First-principles data

compound & space group & system & functional & theoretical min. direct gap [eV] & experimental value \\
\hline
SiO2 & C2/c, no. 15 & -4.5% [010] uniaxial strain & DFT (PBEsol) & 5.725 & unstrained SiO2 (P42/mnm): optical gap = 8.75 eV (single crystal, 290 K, optical absorption threshold) \\
ordered W0.5Mo0.5Se2 & P-3m1, no. 164 & - & DFT (PBEsol) & 1.256 & W0.5Mo0.5Se2 (alloy, P63/mmc): smallest direct gap = 1.6 eV (80 K, reflectance) \\